Cu3AgNi (Cm)
functional: DFT-PBEsol
volume: 12.3 Å³ per atom

ZrMnRhGe (F-43m)
functional: hybrid DFT (HSE06)
volume: 14.6 Å³ per atom

HfSHBr (R3m)
functional: rev-vdW-DF2
volume: 17.5 Å³ per atom

ZnFrI3 (Cmc2_1)
functional: hybrid DFT (HSE06)
volume: 49.8 Å³ per atom

CuIr3Y4 (P4/mmm)
functional: DFT (r2SCAN)
volume: 20.2 Å³ per atom

W2SrBaO8 (I-4m2)
functional: hybrid DFT (HSE06)
volume: 18.3 Å³ per atom

CuCrS2 (R3m)
functional: DFT-PBEsol
volume: 15.8 Å³ per atom
experimental value: volume = 16.35 Å³/atom (diffraction)

Co3Cu5 (R-3m)
functional: DFT-PBEsol
volume: 11.0 Å³ per atom

Mo2TiSi5Ge (C2)
functional: hybrid DFT (HSE06)
volume: 13.7 Å³ per atom

VTi3Zr2N8 (Cm)
functional: DFT (r2SCAN)
volume: 10.2 Å³ per atom

chalcopyrite BeSiN2
functional: SG4
volume: 8.3 Å³ per atom
experimental value: BeSiN2 (Pna21): volume = 8.36 Å³/atom (diffraction)

YScN2 (I41/amd)
functional: SevenNet-0 (machine-learned potential)
volume: 13.2 Å³ per atom

Mo3VN4 (P-6m2)
functional: DFT-PBEsol
volume: 9.5 Å³ per atom

La4RuCu3 (Pmm2)
functional: DFT (r2SCAN)
volume: 24.7 Å³ per atom

AlZn3Sr2 (P-6m2)
functional: DFT (r2SCAN)
volume: 25.5 Å³ per atom

AlGaO3 (P2_1/m)
functional: DFT-PBEsol
volume: 10.7 Å³ per atom

Ti10TaNbSb4 (I-42m)
functional: DFT-PBEsol
volume: 17.2 Å³ per atom

KSeO4F (P-1)
functional: DFT-PBEsol
volume: 16.2 Å³ per atom

full-Heusler GaRu2V
functional: r2SCAN+SOC
volume: 13.3 Å³ per atom

TaZr4N4 (I4/m)
functional: r2SCAN+SOC
volume: 12.9 Å³ per atom

TiHf2Se4Te2 (Cm)
functional: rVV10
volume: 26.8 Å³ per atom

AuRhSr2C (P4/mmm)
functional: HISS+SOC
volume: 23.1 Å³ per atom

SnRa2 (Fm-3m)
functional: DFT (r2SCAN)
volume: 54.0 Å³ per atom

Co3RhCu4Al8 (Imm2)
functional: DFT (r2SCAN)
volume: 12.4 Å³ per atom